Computed values

1. B2 PdCu (Pm-3m): HSE12s mean density of states in a window of roughly ±0.2 eV centred on E_F 0.172 states/eV per atom, Fermi-surface average of v_F 11.69 10⁵ m/s
2. Y2Ni4SnSi3 (Amm2): PET-OMat-S (machine-learned potential) Hill-averaged shear modulus G_H 47.13 GPa, isotropic Young's modulus in the Voigt–Reuss–Hill (VRH) scheme 125.4 GPa, VRH Poisson's ratio 0.331, longitudinal wave speed c_L in a polycrystal 5.421 km s⁻¹, polycrystalline transverse sound velocity 2.727 km s⁻¹, θ_D from the mean sound velocity 360.3 K
3. ScGa₂AlN₄ (P2/m): GGA-PBEsol (remark: doubtful) hole effective mass (harmonic mean over directions) 0.590 mₑ
4. CdSnCl₆ (R-3): GGA-PBEsol (remark: doubtful) hole effective mass (harmonic mean over directions) 2.021 mₑ
5. Li₅TlO₄ (P2/m): r²SCAN atomic volume 9.6 Å³/atom [experiment: Li5TlO4 (P42/nmc): volume 10.34 Å³/atom (diffraction)]
6. GaAl3N4 (Amm2), +2% uniaxial strain along [100], other dimensions held: GGA-PBEsol calculated E_g^dir 3.129 eV [experiment: Al0.75Ga0.25N (alloy, wurtzite, P63mc): band gap 5.25 eV (film, 300 K, deep-UV photoluminescence)]
7. MgCd₂WO₆ (R3), shear strain of +1.5% between the [0001] and [11-20] directions: rSCAN calculated bandgap energy 2.96 eV
8. Ag₂CoAl₃ (P4/mmm), in the Ir₂CoAl₃ lattice: DFT-LDA mean density of states in a window of roughly ±0.2 eV centred on E_F 0.390 states/eV per atom
9. Hf₂ZnIn (P4/mmm): PET-MAD-S 1.6 (machine-learned potential) c44 70.28 GPa, VRH Poisson's ratio 0.294, longitudinal wave speed c_L in a polycrystal 3.744 km s⁻¹, polycrystalline transverse sound velocity 2.022 km s⁻¹, θ_D from the mean sound velocity 249.9 K
10. Hf₂Ti₂CN₃ (Pmmm): PET-OMAD-S (machine-learned potential) B_0 264 GPa
11. RuNi₂Al₃ (P4/mmm): r2SCAN+rVV10+SOC mean density of states in a window of roughly ±0.2 eV centred on E_F 0.334 states/eV per atom
12. TlCdRhF₆ (P312): r²SCAN atomic volume 18.0 Å³/atom
13. KYIn₂I₂Cl₄ (P1): r²SCAN atomic volume 37.3 Å³/atom
14. Al3BN2Sb2 (Cm): GGA-PBEsol B_0 98 GPa
15. Co₂AlSi₂ (P-3m1): RPA@PBEsol (remark: doubtful: it includes the strain energy of another functional's geometry) E_form -0.39 eV/atom
16. Zr₆AlSn (P4/mmm): PET-OMAD-S (machine-learned potential) lowest zone-center optical phonon frequency (negative if imaginary) 107.9 cm^-1